triclinic Be2H3BO5 (space group P1), neutral hydrogen vacancy (site 1 of 3), 33-atom cell, from the pure elements; LDA (remark: doubtful: it includes the strain energy of another functional's geometry); defect formation enthalpy ΔH_f 3.81 eV
tetragonal BaCaPb (101) surface (space group P4/nmm), 17.8 Å film; HSE06; electron affinity 3.74 eV
rhombohedral ordered WS1.5Te0.5 (space group R3m); HSE06+D3(BJ); calculated band gap E_g 0.81 eV
monoclinic Pb3S2Br2 (space group C2/m); MS-PBEl (remark: doubtful: it includes the strain energy of another functional's geometry); formation energy from the elements -0.65 eV/atom
Sc4PtAu2Zn (space group R-3m); PET-OMat-S (machine-learned potential); formation energy from the elements -0.82 eV/atom
C54 RuAl2; optB88-vdW (remark: doubtful: it includes the strain energy of another functional's geometry); formation energy from the elements -0.69 eV/atom
TiNb2Sn (space group F-43m); MACE-MPA-0 (machine-learned potential); lowest ω_opt(Γ) (< 0 if imaginary) 143.8 cm-1
rhombohedral Mg3ZrCu4 (10-10) surface (space group R-3m), 3.8 Å film; r2SCAN; electronic density of states near the Fermi level (within about 0.2 eV) 0.670 states/eV per atom
orthorhombic Zr2CoSi (space group Pmc21), neutral silicon vacancy, 32-atom cell; PBEsol; electronic density of states near the Fermi level (within about 0.4 eV) 0.949 states/eV per atom
Sr4ZnIn, (110)-oriented film, about 8 Å thick; HSE12+SOC; calculated band gap E_g 0.00 eV
K2PdF4 (space group C2/m), (110) surface, 5.0 Å film; PBEsol; specific surface energy 0.29 J m⁻²
orthorhombic ScFe5Ga7 (space group Imm2), neutral hydrogen interstitial, 26-atom cell; r2SCAN; largest host-atom relaxation distance 0.108 Å
hexagonal ordered SrAuP0.5As0.5 (space group P-6m2), neutral lithium interstitial, 24-atom cell, from the pure elements; vdW-DF3-opt2; defect formation enthalpy ΔH_f 1.26 eV
rhombohedral Pt2Ag3 (10-11) surface (space group R-3m), 4.8 Å film; r2SCAN; specific surface energy 1.49 J m⁻²
rhombohedral HgAlBSnO6 (space group R3); PBEsol; static dielectric constant κ 26.8
tetragonal RhHg2 (space group P4/mmm), zinc incorporated on the mercury sublattice, 1 in 16; HSE12s; electronic density of states near the Fermi level (within about 0.4 eV) 0.278 states/eV per atom
orthorhombic La2Cu2Ga (100) surface (space group Immm), 8.6 Å film; PBEsol; specific surface energy 1.10 J m⁻²
rhombohedral CuNiAl12 (space group R-3); LDA; electronic density of states near the Fermi level (within about 0.4 eV) 0.395 states/eV per atom
monoclinic PdGeBi (001) surface (space group C2/m), 15.0 Å film; HISS (remark: doubtful: it includes the strain energy of another functional's geometry); specific surface energy 0.65 J m⁻²
monoclinic Ta3Mo8 (110) surface (space group C2/m), 8.3 Å film; r2SCAN+rVV10; electronic density of states near the Fermi level (within about 0.2 eV) 0.731 states/eV per atom
MoIr3Al2 (space group P4/mmm), (101) surface, 13.8 Å film; MS-B86bl (remark: doubtful: it includes the strain energy of another functional's geometry); specific surface energy 2.89 J m⁻²
CsKNa2SeTe (space group P4mm); rev-vdW-DF2 (remark: doubtful: it includes the strain energy of another functional's geometry); mixing energy relative to K2Na2SeTe and Cs2Na2SeTe in the P4mm structure 8.322 meV/atom
hexagonal V2MoB6 (space group P6/mmm), neutral molybdenum vacancy, 54-atom cell, from the pure elements; HSE06 (remark: doubtful: it includes the strain energy of another functional's geometry); defect formation enthalpy ΔH_f 0.45 eV
La3SmN4 (space group Pm-3m); r2SCAN+SOC (remark: doubtful: it includes the strain energy of another functional's geometry); mixing energy relative to SmN and LaN in the Fm-3m structure 27.07 meV/atom
tetragonal Ru5Ni2Al7 (space group P4/mmm); PET-OMat-S (machine-learned potential); arithmetic mean of the Voigt and Reuss shear moduli 96.36 GPa; Young's modulus (Voigt–Reuss–Hill average) 245.4 GPa; elastic stiffness coefficient c11 272.3 GPa; elastic stiffness coefficient c12 136.0 GPa; elastic stiffness coefficient c13 128.6 GPa; elastic stiffness coefficient c33 293.8 GPa
tetragonal ordered Mg0.5Hg0.5SiP2 (space group I-4), silver incorporated on the magnesium sublattice, 1 in 8; HSE12s; calculated widest DOS gap near the Fermi level E_F 1.488 eV; total magnetic moment per cell 1 μ_B; largest on-site spin moment 0.126 μ_B
trigonal Sn2PtSe6 (space group P-31m), two-dimensional structure, 2 layers; r2SCAN+rVV10+SOC; cleaving energy 0.29 J m⁻²
rhombohedral Mg2Rh3Ge2 (10-11) surface (space group R-3m), 7.2 Å film; WC (remark: doubtful); electronic density of states near the Fermi level (within about 0.2 eV) 0.612 states/eV per atom
cubic silver tetracyanoborate (AgBC4N4) (space group P-43m), scandium incorporated on the silver sublattice, 1 in 4; PBEsol; total magnetic moment per cell 2 μ_B; largest on-site spin moment 0.519 μ_B
Ba2Au3SnSb4 (space group C222), Sr substituting for Ba, 1 in 6; r2SCAN; substitution energy E_sub 0.56 eV
tetragonal LaCo4B4 (001) surface (space group P42/n), 3.8 Å film; HSE06; electronic density of states near the Fermi level (within about 0.2 eV) 0.416 states/eV per atom
monoclinic EuGa (space group C2/m); PET-OMat-S (machine-learned potential); average volume per atom 26.0 Å³/atom [experimental value: EuGa (P-1): volume = 27.53 Å³/atom (diffraction)]